First-principles data

| Formula | Space group | System | Method | Remark | Highest zone-center phonon frequency [cm⁻¹] | experiment |
|---|---|---|---|---|---|---|
| rhombohedral ordered In₀.₅Al₀.₅N | R3m, No. 160 | - | PET-OMat-S (machine-learned potential) | without LO-TO splitting | 704 | - |
| rock-salt LiCl | Fm-3m | - | PBE+D3(BJ) | without LO-TO splitting | 225 | LiCl (Fm-3m): highest zone-centre phonon 201 cm⁻¹ (film, far-infrared transmission) |
| Cs2AgAlCl6 | Fm-3m | - | PBE | without LO-TO splitting | 289 | - |
| tetragonal AlCu₂InTe₄ | I-4, No. 82 | - | SevenNet-l3i5 (machine-learned potential) | without LO-TO splitting | 280 | - |
| orthorhombic HfSi₄TaTi₂ | Pmmm, No. 47 | - | PBE | without LO-TO splitting | 369 | - |
| tetragonal O₆SeW | P4/mmm, No. 123 | - | PET-OMat-S (machine-learned potential) | without LO-TO splitting | 815 | - |
| TiS2 | P-3m1 | +3% biaxial strain in the (0001) plane, other dimensions held | LDA | without LO-TO splitting | 356 | - |
| trigonal ordered Hg₀.₅Zn₀.₅Te | P3m1, No. 156 | constrained to the CdZnTe₂ lattice | PET-OMat-S+D3(BJ) (machine-learned potential) | without LO-TO splitting | 177 | - |
| α-Ge | - | - | PET-OMAD-S (machine-learned potential) | without LO-TO splitting | 284 | highest zone-centre phonon 300.5 cm⁻¹ (diamond cubic, 300 K, micro-Raman spectroscopy) |
| Ti2CdPb | Pmmm | +0.75% biaxial strain in the (001) plane | WC | without LO-TO splitting | 224 | - |
| hexagonal Ag₂Al₃Cu₃ | P-6m2, No. 187 | - | SevenNet-l3i5 (machine-learned potential) | without LO-TO splitting | 378 | - |
| SnS | - | sheet | RPBE | without LO-TO splitting | 237 | - |
| NbZr2O6 | P-3m1 | - | MACE-MPA-0 (machine-learned potential) | without LO-TO splitting | 549 | - |
| tetragonal AlCuO₆Ti₂ | P4/mmm, No. 123 | - | SevenNet-0 (machine-learned potential) | without LO-TO splitting | 839 | - |
| rhombohedral Cu₃LiO₂ | R-3m, No. 166 | - | PBE | without LO-TO splitting | 680 | - |
| trigonal AsNbO₆Sr | P312, No. 149 | - | PBE | without LO-TO splitting | 710 | - |